Simulation summary

Within HSE06 hybrid DFT, orthorhombic Cu5RuAl6 [#65] (remark: without LO-TO splitting) is found to have a highest Γ-point phonon frequency of 367 cm^-1.
FeIr2Al4 [I4/mmm] was studied in MACE-MPA-0 (machine-learned potential) (remark: without LO-TO splitting), where its highest Γ-point phonon frequency equals 372 cm^-1.
Within MACE-MPA-0 (machine-learned potential), Mg3CrO6 [R3] (remark: without LO-TO splitting) is found to have a highest Γ-point phonon frequency of 648 cm^-1.
Within DFT (PBEsol), V5ZnC2 [Immm] (remark: without LO-TO splitting) is found to have a highest Γ-point phonon frequency of 667 cm^-1.
Zr2GeAs3 [P-4m2] was studied in HSE06 hybrid DFT (remark: without LO-TO splitting), where its highest Γ-point phonon frequency equals 231 cm^-1.
tetragonal TiRu2Ni [#119] was studied in DFT (PBEsol) (remark: without LO-TO splitting), where its highest Γ-point phonon frequency equals 244 cm^-1.
Within PET-OMat-S (machine-learned potential), tetragonal ordered In0.5Ga0.5Sb [#123] (remark: without LO-TO splitting) is found to have a highest Γ-point phonon frequency of 146 cm^-1.
orthorhombic Au5In2 [#66] was studied in PET-OMat-S (machine-learned potential) (remark: without LO-TO splitting), where its highest Γ-point phonon frequency equals 150 cm^-1.
monoclinic NaBiW2Se8 [#12] was studied in PET-MAD-S 1.6 (machine-learned potential) (remark: without LO-TO splitting), where its highest Γ-point phonon frequency equals 297 cm^-1.
Within PBEsol+D3(BJ), rhombohedral Sr2SI2 [#166] (remark: without LO-TO splitting) is found to have a highest Γ-point phonon frequency of 225 cm^-1.
trigonal TaMoCo [#156] was studied in EAM (force field) (remark: without LO-TO splitting), where its highest Γ-point phonon frequency equals 229 cm^-1.
monoclinic PtFeP2 [#11] was studied in PET-OMat-S (machine-learned potential) (remark: without LO-TO splitting), where its highest Γ-point phonon frequency equals 421 cm^-1.
monoclinic Ba2LuBiAu2Te6 [#12] was studied in DFT (PBEsol) (remark: without LO-TO splitting), where its highest Γ-point phonon frequency equals 139 cm^-1.
Within HSE06 hybrid DFT, C4H12Cl2CoN20 [P4nc] (at 16 GPa) (remark: without LO-TO splitting) is found to have a highest Γ-point phonon frequency of 3659 cm^-1.
Within N12, cubic MgNbOsAl [#216] (remark: without LO-TO splitting) is found to have a highest Γ-point phonon frequency of 374 cm^-1.
hexagonal HfZnGa [#194] was studied in DFT (PBEsol) (remark: without LO-TO splitting), where its highest Γ-point phonon frequency equals 257 cm^-1.
When FeSi (cubic B20, P213) at ambient pressure is measured, the highest zone-centre phonon is 454 cm⁻¹ (single crystal, 4 K, far-infrared reflectivity). epsilon-FeSi [P213] (at 8 GPa) was studied in r2SCAN meta-GGA (remark: without LO-TO splitting), where its highest Γ-point phonon frequency equals 512 cm^-1.
Fe2MnPdNi4 [P4/mmm] was studied in SevenNet-0 (machine-learned potential) (remark: without LO-TO splitting), where its highest Γ-point phonon frequency equals 272 cm^-1.
Within r2SCAN meta-GGA, Hg2Zn5Te7 [I-4m2] (remark: without LO-TO splitting) is found to have a highest Γ-point phonon frequency of 193 cm^-1.
rhombohedral ordered ErTe0.5S0.5 [#166] was studied in PET-OMat-S (machine-learned potential) (remark: without LO-TO splitting), where its highest Γ-point phonon frequency equals 301 cm^-1.
Within SevenNet-0 (machine-learned potential), cubic RbReF6 [#225] (remark: without LO-TO splitting) is found to have a highest Γ-point phonon frequency of 609 cm^-1.
MnRu3Al2 [P4/mmm] was studied in DFT (PBEsol) (remark: not the ground state; without LO-TO splitting), where its highest Γ-point phonon frequency equals 346 cm^-1.
Within MACE-MPA-0 (machine-learned potential), MnCoSi [P-62m] (remark: without LO-TO splitting) is found to have a highest Γ-point phonon frequency of 407 cm^-1.
Within PET-OMat-S (machine-learned potential), tetragonal CaLaMn4Ge4 [#123] (remark: without LO-TO splitting) is found to have a highest Γ-point phonon frequency of 277 cm^-1.
Within MACE-MPA-0 (machine-learned potential), rhombohedral Fe4CoIn2 [#166] (remark: without LO-TO splitting) is found to have a highest Γ-point phonon frequency of 227 cm^-1.
Within DFT (PBEsol), HgCdSeTe [R3m] (remark: without LO-TO splitting) is found to have a highest Γ-point phonon frequency of 175 cm^-1.
Experiment gives Se (P3121) a highest zone-centre phonon of 237 cm⁻¹ (Raman-active A1 mode). trigonal Se [#152] was studied in DFT-LDA (remark: without LO-TO splitting), where its highest Γ-point phonon frequency equals 199 cm^-1.
Within HSE06 hybrid DFT, tetragonal ordered TiAs0.125P0.375Sb0.5 [#139] (remark: without LO-TO splitting) is found to have a highest Γ-point phonon frequency of 476 cm^-1.
Within EAM (force field), cubic FePtPdCu [#216] (remark: without LO-TO splitting) is found to have a highest Γ-point phonon frequency of 228 cm^-1.
Within PET-OMat-S (machine-learned potential), PuCo2 [Fd-3m] (remark: without LO-TO splitting) is found to have a highest Γ-point phonon frequency of 315 cm^-1.
Within r2SCAN meta-GGA, cubic MgGa3 [#221] (remark: without LO-TO splitting) is found to have a highest Γ-point phonon frequency of 230 cm^-1.
Within PET-OMat-S+D3(BJ) (machine-learned potential), triclinic C8H5ClP4 [#2] (remark: without LO-TO splitting) is found to have a highest Γ-point phonon frequency of 3091 cm^-1.